Compound & Space group & Case & Theory & V/N [A^3/atom] & experimental value \\
\hline
AgCoAs2O7 & P21 & - & PBE+U & 14.4 & - \\
tungsten diphosphide & Cmc2$_{1}$ & under biaxial strain of -2.4% in the (001) plane & PET-MAD-S 1.6 (machine-learned potential) & 14.3 & unstrained WP2 (Cmc21): volume 14.64 Å³/atom (diffraction) \\
stannite copper manganese tin sulfide & - & - & MACE-MPA-0 (machine-learned potential) & 20.6 & - \\
RuNiSi2 & P21 & -3% uniaxial strain along [001] & DFT (PBEsol) & 11.8 & - \\
zinc-blende germanium carbide & F-43m & - & PET-OMAD-S (machine-learned potential) & 11.9 & - \\
titanium monoarsenide & P6$_{3}$/mmc & - & DFT (PBE) & 17.5 & - \\
Pb5C3Ge2 & P3m1 & - & PET-MAD-S 1.6 (machine-learned potential) & 23.9 & - \\
In$_{2}$CS & P3m1 & under biaxial strain of -1% in the (0001) plane & PBE+D3(BJ) & 20.8 & - \\
CsKWF6 & F-43m & - & DFT (PBE) & 21.0 & - \\
Cs$_{2}$LiInCl$_{6}$ & P4/mmm & [110] axis strained uniaxially by +1.2% & PET-MAD-S 1.6+D3(BJ) (machine-learned potential) & 27.9 & unstrained Cs2LiInCl6 (R-3m): volume 28.02 Å³/atom (diffraction) \\
SnSi$_{5}$ & P2$_{1}$/m & under biaxial strain of +1% in the (001) plane & PET-MAD-S 1.6 (machine-learned potential) & 22.6 & - \\
Sn$_{5}$Ge$_{7}$Si$_{4}$ & P3m1 & - & DFT (PBEsol) & 25.5 & - \\
CdSbSnBr & Pmmn & - & PET-OMAD-S (machine-learned potential) & 27.3 & - \\
K$_{2}$Li$_{2}$TeSe$_{3}$ & P3m1 & under an applied pressure of 0.5 GPa & PET-OMat-S (machine-learned potential) & 29.0 & - \\
indium metal & I4$_{1}$/amd & - & rev-vdW-DF2 & 28.5 & In (I4/mmm): volume 26.02 Å³/atom (diffraction) \\
K2CaC2O6 & R-3m & -3% biaxial strain in the (10-10) plane & DFT (PBEsol) & 13.1 & unstrained K2CaC2O6 (R-3m): volume 13.80 Å³/atom (diffraction) \\